First-principles data

- Cd₄TeS₃ (space group P-43m, #215), +2.4% strain applied along the [111] axis: DFT-PBEsol mean atomic volume 27.2 Å³/atom
- AlGa₃O₆ (space group Cm, #8), +3.6% strain applied along the [100] axis: DFT-PBE calculated direct band gap 2.645 eV [expt.: Al0.5Ga1.5O3 (alloy, monoclinic beta, C2/m): band gap = 5.15 eV (film, XPS energy loss onset)]
- WMoO6 (space group P4212): SevenNet-0 (machine-learned potential) (remark: without LO-TO splitting) highest phonon wavenumber at q = 0 (without LO–TO splitting) 1035 1/cm
- ZnHgSe₂ (space group P3m1, #156), at p = 3 GPa: DFT-HSE06 calculated band gap Eg 0.69 eV
- AuSb₂ (space group Fm-3m, #225): DFT-PBEsol density of electronic states g(E) within roughly 0.2 eV on either side of the Fermi level 0.329 states/eV per atom, Fermi velocity averaged over the Fermi surface 11.19 10⁵ m/s, C11 93.96 GPa, C12 79.21 GPa, C44 -8.06 GPa
- zinc-blende ZnS (space group F-43m): DFT-HSE06 calculated direct band gap 3.244 eV [expt.: band gap = 3.6 eV (sphalerite, at Γ)]
- Al₂CoO₄ (space group Fd-3m, #227): DFT-PBEsol (remark: not the ground state) mean atomic volume 9.5 Å³/atom
- TiSi₄C₅ (space group I-4m2, #119): DFT-PBE bulk modulus B 199 GPa
- In3GaSe4 (space group I422), +1.2% biaxial strain in the (110) plane: DFT-PBEsol unit-cell edge length a 7.803 angstrom, unit-cell parameter c 6.772 angstrom, density ρ 5.882 g/cc, average nearest-neighbour interatomic distance 2.794 angstrom, minimum first-shell distance around Se 2.622 angstrom, longest Se–neighbour distance in the first coordination sphere 2.627 angstrom
- InAlAg₂Te₄ (space group I-4, #82): DFT-PBEsol conduction-band effective mass 0.06 m0
- VInSr₂O₆ (space group P4/mmm, #123): DFT-PBEsol formation energy per atom -2.44 eV atom⁻¹
- WHfO₅ (space group Amm2, #38): DFT (LDA) unit-cell edge length a 3.822 angstrom, lattice parameter b 3.820 angstrom, unit-cell parameter c 13.20 angstrom, density ρ 7.623 g/cc, average nearest-neighbour interatomic distance 1.900 angstrom
- GaInP₂ (space group P3m1, #156), +4.5% (0001) biaxial strain: DFT-PBE (remark: doubtful: the gap is so narrow that the bands may be inverted) conduction-band effective mass 0.14 m0 [expt.: GaInP2 (alloy, F-43m): electron mass = 0.092 m_e (film, optically detected cyclotron resonance)]
- Si₃CGe₂ (space group Imm2, #44), -1% strain applied along the [010] axis: PW91 density of electronic states g(E) within roughly 0.2 eV on either side of the Fermi level 0.081 states/eV per atom
- Al₈YRb (space group C2/m, #12), +1.5% (010) biaxial strain: rev-vdW-DF2 calculated band gap Eg 0.00 eV
- HfSi5C6 (space group P3m1): GFN1-xTB (tight binding) (remark: doubtful) conduction-band effective mass 8.35 m0
- Fe (space group I4/mmm, #139): WC density of electronic states g(E) within roughly 0.4 eV on either side of the Fermi level 1.324 states/eV per atom, maximum local spin moment 1.270 μB [expt.: Fe (γ (fcc), Fm-3m): ordered moment = 0.7 μB (for Fe, approximate, metastable γ-Fe at low temperature)]
- AlInBN₃ (space group P3m1, #156): DFT (LDA) formation energy per atom -0.68 eV atom⁻¹
- AuLa₄LiO₈ (space group Cmmm, #65), +3% strain applied along the [001] axis: PET-OMat-S (machine-learned potential) strain energy 9.275 meV per atom, stress along the uniaxial loading direction (positive for tension) 6.628 GPa
- cubic perovskite GeTiO₃: DFT-PBEsol unit-cell edge length a 3.840 angstrom, density ρ 4.942 g/cc, average nearest-neighbour interatomic distance 2.079 angstrom
- FeNa₂O₃ (space group Cmc2₁, #36): DFT (LDA) net magnetization 0.00 μB per atom
- V₂TiZrO₈ (space group C222, #21): DFT-PBEsol mean atomic volume 11.7 Å³/atom
- Al₃Rh (space group P-6m2, #187): PET-OMat-S (machine-learned potential) lowest Γ-point phonon frequency excluding acoustic modes (imaginary reported as negative) 84.55 1/cm
- α-quartz SiO₂, +2.4% strain applied along the [0001] axis: Tersoff (force field) mean atomic volume 13.8 Å³/atom [expt.: unstrained SiO2 (P3221): volume = 12.55 Å³/atom (diffraction)]